Compound & Symmetry & System & Method & Remark & Result & lab value \\
\hline
Hf$_2$SnS$_6$ & P$\bar{3}$m1 & cell parameters taken from Hf$_2$SnSe$_6$ & PBE+D3(BJ) & - & mean distance to the nearest neighbour 2.587 Å; mean distance from the S site to its 3 nearest neighbours 2.587 Å & - \\
Co$_2$ZrSi$_2$ & I4/mmm & under uniaxial strain of -2.25% in the [110] direction & SevenNet-0 (machine-learned potential) & - & lowest optical phonon at the zone centre (negative if imaginary) 130.2 cm⁻¹ & - \\
L12 Ni$_3$Al & - & - & PET-OMat-S (machine-learned potential) & - & lowest optical phonon at the zone centre (negative if imaginary) 205.3 cm⁻¹ & - \\
Ga$_4$As$_3$Sb & Cm & - & DFT-PBE & doubtful: it includes the strain energy of another functional's geometry & formation energy -0.25 eV/atom & - \\
Sn$_2$Ge$_2$SeS$_2$Te & Pm & ordering with Pm symmetry, 44% of pairs unlike & DFT-PBEsol & - & lattice constant a 4.585 Å; lattice constant b 3.953 Å; lattice constant c 10.64 Å; density 5.627 g/cm³; mean distance to the nearest neighbour 2.607 Å & - \\
TaNb$_2$Ru$_9$ & P4/mmm & - & DFT (r2SCAN) & - & density of states within about 0.4 eV of the Fermi level 1.070 states/eV per atom & - \\
TaFe6Si6 & Cmmm & - & TPSS & doubtful & net magnetic moment 0.00 μB/atom & - \\
spinel MgGa2O4 & Fd-3m & - & HSE06@PBE & - & calculated band gap 4.73 eV & - \\
ScAlN$_2$ & R$\bar{3}$m & - & PBE0 & - & calculated smallest direct gap 3.437 eV & - \\
In$_4$ClI$_3$ & P3m1 & - & PBE+D3(BJ) & - & formation energy -0.63 eV/atom & - \\
Ge$_3$Si$_5$ & Pm & under uniaxial strain of -2.4% in the [100] direction & PET-OMat-S (machine-learned potential) & - & volume 21.2 Å³/atom & - \\
cubic CsPbF$_3$ & - & +2% (001) biaxial strain, out-of-plane dimension fixed & DFT (LDA) & without LO-TO splitting & highest zone-center phonon frequency 237 cm-1 & - \\
Ag$_3$Cu$_3$In$_2$ & Pmm2 & under uniaxial strain of +2% in the [100] direction & PET-OMat-S (machine-learned potential) & doubtful: it relaxed to a cell whose proportions differ from the given one's by over 8% & volume 18.1 Å³/atom & - \\
NaAsF$_6$ & Fm$\bar{3}$m & - & DFT-PBEsol & - & shear modulus (Hill average) 8.40 GPa; Young's modulus (Hill average) 22.22 GPa; elastic constant C11 51.22 GPa; elastic constant C12 5.79 GPa; elastic constant C44 3.66 GPa & - \\
SnSe & Pnma & cell parameters taken from SnS & rev-vdW-DF2 & - & mean distance to the nearest neighbour 2.749 Å; mean distance from the Se site to its 3 nearest neighbours 2.786 Å & - \\
BaZnF$_4$ & R$\bar{3}$m & at p = 10 GPa & DFT-PBEsol & - & volume 13.4 Å³/atom & BaZnF4 (Cmc21) at ambient pressure: volume = 14.87 Å³/atom (200 K, diffraction) \\